{"compound": "TlAsSe3", "space_group": "P21", "method": "HISS", "calculated E_g (direct) [eV]": 1.859, "orientationally averaged effective hole mass (harmonic average) [m0]": 0.600}
{"compound": "SrAg2GeS4(001) slab", "space_group": "I222", "system": "film thickness 7.6 Å", "method": "GGA-PBEsol", "VBM depth below vacuum [eV]": 5.44}
{"compound": "Co3Ru3Ge2Si", "space_group": "P-62m", "method": "HSE", "remark": "doubtful: it relaxed to a cell whose proportions differ from the given one's by over 8%", "magnetic moment [μ_B/atom]": 0.87}
{"compound": "Ag6InAl(11-20) slab", "space_group": "R-3", "system": "film thickness 11.5 Å", "method": "r²SCAN", "surface energy per unit area [J/m2]": 0.83}
{"compound": "Mg8Ga(001) slab", "space_group": "I4/mmm", "system": "film thickness 8.8 Å", "method": "r²SCAN", "remark": "doubtful", "density of states N(E) averaged over approximately E_F ± 0.2 eV [states/eV per atom]": 0.473}
{"compound": "Hg2Zn2S3Se", "space_group": "Pm", "system": "Cl dopant on a S site (site 2 of 3), sublattice concentration 1/12", "method": "HSE", "calculated largest gap near E_F [eV]": 1.147, "calculated energy gap between occupied and unoccupied states [eV]": 0.000}
{"compound": "copper barium tin sulfide (BaCu2SnS4)", "space_group": "P3121", "system": "As dopant on a S site (site 1 of 2), sublattice concentration 1/12", "method": "HSE", "calculated largest gap near E_F [eV]": 1.083, "calculated energy gap between occupied and unoccupied states [eV]": 0.000, "experimental value": "undoped BaCu2SnS4 (P3221): band gap = 1.88 eV (UV-vis diffuse reflectance)"}
{"compound": "Cr2CoB2(101) slab", "space_group": "P4/mbm", "system": "film thickness 5.2 Å", "method": "HISS", "remark": "doubtful: it includes the strain energy of another functional's geometry", "surface energy per unit area [J/m2]": 2.79}
{"compound": "Ag5Al(10-10) slab", "space_group": "P-62m", "system": "film thickness 17.1 Å", "method": "HSEsol", "remark": "doubtful: it includes the strain energy of another functional's geometry", "surface energy per unit area [J/m2]": 1.11}
{"compound": "Zr2MoGe6(001) slab", "space_group": "C222", "system": "film thickness 6.9 Å", "method": "HSE", "work function Φ [eV]": 3.63}
{"compound": "Cd5ZnS2Se4", "space_group": "P31m", "method": "MACE-MPA-0 (machine-learned potential)", "V/N [Å³/atom]": 27.8}
{"compound": "GaAl7As4Sb4", "space_group": "R3m", "system": "Sn substituting for Sb (site 2 of 4), 1 in 12", "method": "r2SCAN+SOC", "remark": "doubtful: it includes the strain energy of another functional's geometry", "ΔE_sub [eV]": 0.92}
{"compound": "Ba5Bi2O2", "space_group": "P4/mmm", "system": "neutral vacant Bi site (8-fold site), supercell size: 36 atoms", "method": "r²SCAN", "remark": "doubtful: the moment doesn't fit the electron count, so bands are partly filled on this k-mesh", "net μ_spin per cell [Bohr magnetons]": 0.750, "maximum atom-resolved spin moment [Bohr magnetons]": 0.016}
{"compound": "Ga4SiO8(001) slab", "space_group": "C2/m", "system": "film thickness 15.1 Å", "method": "TM", "calculated E_g (direct) [eV]": 1.362}
{"compound": "Zr2TiMoSe8", "space_group": "C2/m", "system": "ultrathin sheet, 1 ML", "method": "HSE", "remark": "doubtful", "density of states N(E) averaged over approximately E_F ± 0.2 eV [states/eV per atom]": 0.424}
{"compound": "CuMnBiSe3", "space_group": "P21/m", "system": "(010) surface, 5.9 Å film", "method": "r²SCAN", "remark": "not the ground state", "magnetic moment [μ_B/atom]": 0.61}
{"compound": "Nb2Ru3Al(110) slab", "space_group": "P4/mmm", "system": "film thickness 4.4 Å", "method": "r2SCAN+D3(BJ)+SOC", "work function Φ [eV]": 4.59}
{"compound": "Zr3NiCu2Al3(10-10) slab", "space_group": "P-62m", "system": "film thickness 22.5 Å", "method": "SevenNet-l3i5 (machine-learned potential)", "surface energy per unit area [J/m2]": 1.71}
{"compound": "pentaniobium trisilicide (Nb5Si3)", "space_group": "Fmmm", "system": "Ge dopant on a Si site (9-fold site), sublattice concentration 1/12", "method": "GGA-PBEsol", "ΔE_sub [eV]": 0.60}
{"compound": "Zr2TiCN2", "space_group": "P3m1", "method": "vdW-DF-cx", "density of states N(E) averaged over approximately E_F ± 0.4 eV [states/eV per atom]": 0.331}
{"compound": "NbFeP(010) slab", "space_group": "Pnma", "system": "film thickness 3.6 Å", "method": "PBEsol+SOC", "surface energy per unit area [J/m2]": 2.92}
{"compound": "V2IrC", "system": "slab cut parallel to the (11-20) plane, around 7 Å in thickness, indices relative to the ordered structure's axes, outermost Ir exchanged for Ru", "method": "GGA-PBEsol", "work function Φ [eV]": 4.07}
{"compound": "CdHg2ZnTe4", "space_group": "P-4m2", "system": "neutral native Te interstitial, supercell size: 32 atoms", "method": "HISS+SOC", "calculated largest gap near E_F [eV]": 0.949, "calculated energy gap between occupied and unoccupied states [eV]": 0.949}
{"compound": "Hf2NiC", "space_group": "Cmcm", "system": "(001) surface, 8.4 Å film", "method": "r²SCAN", "⟨d_NN⟩ [angstrom]": 2.289, "distance between the top and bottom atomic planes of the slab [angstrom]": 7.212, "shortest interatomic contact [angstrom]": 2.111}